Calculated properties

Within DFT-LDA, a (10-10) slab of Pb2SnSeTe2 (P-3m1) (11.8 Å slab) is found to have an E_vac − E_CBM of 4.31 eV.
A sheet of As2Se3 was studied in LAK, where its E_vac − E_CBM equals 3.65 eV.
Within r2SCAN meta-GGA, a (11-20) slab of Ga3AlAs4 (P3m1) (8.0 Å slab) is found to have an E_vac − E_CBM of 3.77 eV.
A two-dimensional structure of GaS was studied in DFT (PBE), where its E_vac − E_CBM equals 3.35 eV.
Within DFT-LDA, a two-dimensional structure of CrSBr (Pmmn) (1L) is found to have an E_vac − E_CBM of 5.71 eV.
Within DFT (PBE), a (110) surface slab of CsI (about 10 Å thick, with thallium in place of the outermost cesium) is found to have an E_vac − E_CBM of 3.83 eV.
A (110) slab of rock-salt SrTe (Fm-3m) (4.7 Å slab) was studied in PW91, where its E_vac − E_CBM equals 2.37 eV. Measurements on SrTe (Fm-3m) find an electron affinity of 2.4 eV (temperature dependence of conductivity and thermionic emission).
Within HSE06@PBE, a sheet of BiInSe3 (R3m) (2 layers) (remark: doubtful) is found to have an E_vac − E_CBM of 4.99 eV.
Within r2SCAN meta-GGA, a two-dimensional structure of ZrAsBr (P3m1) (3-layer-thick film) (remark: doubtful) is found to have an E_vac − E_CBM of 3.52 eV.
Within r2SCAN meta-GGA, a (100) slab of In2AlSb3 (I-4m2) (4.5 Å slab) is found to have an E_vac − E_CBM of 3.73 eV.
A (110) slab of zinc-blende GaAs (6.1 Å slab) was studied in HSE06@PBE, where its E_vac − E_CBM equals 4.47 eV. Experiment gives it an electron affinity of 4.07 eV (single crystal, (110) face, photoelectric threshold minus gap).
The (110) surface of YScInN3 (I4mm) (9.4 Å film) was studied in HSE06 hybrid DFT, where its E_vac − E_CBM equals 2.44 eV.
A two-dimensional structure of WSSe (R3m) (2-layer-thick film) was studied in DFT (PBE) (remark: doubtful), where its E_vac − E_CBM equals 4.57 eV.
A sheet of Hg2GeO4 (Fddd) (1 layer) was studied in PBE+D3(BJ), where its E_vac − E_CBM equals 4.23 eV.
Within DFT (PBEsol), the (100) surface of SnGeO4 (Cmmm) (6.5 Å film) is found to have an E_vac − E_CBM of 6.98 eV.
A (001) slab of GeSiO4 (P21/c) (9.4 Å slab) was studied in HSEsol, where its E_vac − E_CBM equals 4.04 eV.
Within DFT-LDA, a (111) slab of α-Ge (6.6 Å slab, dangling bonds saturated with H) is found to have an E_vac − E_CBM of 3.29 eV.
Within r2SCAN meta-GGA, a (100) slab of SnGeSi (Ima2) (6.2 Å slab, dangling bonds saturated with H) is found to have an E_vac − E_CBM of 3.34 eV.
A (001) slab of rutile-type SiO2 (8.0 Å slab) was studied in r2SCAN+D3(BJ), where its E_vac − E_CBM equals 3.61 eV. In the lab, SiO2 (phase not stated) shows an electron affinity of 0.9 eV.
A (11-20) slab of MgZnO2 (P3m1) (9.9 Å slab) was studied in HSE06@PBE, where its E_vac − E_CBM equals 3.51 eV.
Within DFT (PBE), a two-dimensional structure of Mo2SeS3 is found to have an E_vac − E_CBM of 4.16 eV.
A sheet of Sn4S2TeSe was studied in DFT (PBE), where its E_vac − E_CBM equals 3.48 eV.
Within DFT (PBEsol), the (11-20) surface of InAlPAs (R3m) (6.2 Å film) is found to have an E_vac − E_CBM of 4.81 eV.
Within optB88-vdW, a (0001) slab of beta-Si3N4 (P63/m) (5.9 Å slab) is found to have an E_vac − E_CBM of 4.15 eV. As measured, Si3N4 (amorphous) has an electron affinity of 2 eV.
A (11-20) slab of wurtzite CdTe (P63mc) (11.6 Å slab) was studied in PBEsol+D3(BJ), where its E_vac − E_CBM equals 3.67 eV. Experimentally, CdTe (F-43m) has an electron affinity of 4.28 eV.
A (100) film of ThAgPO (about 8 Å thick (on the ordered crystal's own axes)) was studied in r2SCAN+SOC, where its E_vac − E_CBM equals 3.08 eV.
A two-dimensional structure of MoSSe (Pnma) (2-layer-thick film) was studied in r2SCAN+D3(BJ)-ATM, where its E_vac − E_CBM equals 4.14 eV.
A (110) slab of zinc-blende SiGe (21.8 Å slab, dangling bonds saturated with H) was studied in DFT (PBE), where its E_vac − E_CBM equals 3.65 eV.
Within PW91, a (11-20) slab of Cd3SeTe2 (P3m1) (8.9 Å slab) is found to have an E_vac − E_CBM of 3.91 eV.
Within HSE06@PBE, a (110) slab of CsCl-type CsAu (12.4 Å slab) is found to have an E_vac − E_CBM of 2.18 eV. Experiment gives CsAu (Pm-3m) an electron affinity of 1.4 eV.
A two-dimensional structure of FePTe3 was studied in r2SCAN meta-GGA, where its E_vac − E_CBM equals 4.75 eV.
The (100) surface of Al3N2As (Imm2) (6.6 Å film) was studied in DFT (PBE), where its E_vac − E_CBM equals 3.52 eV.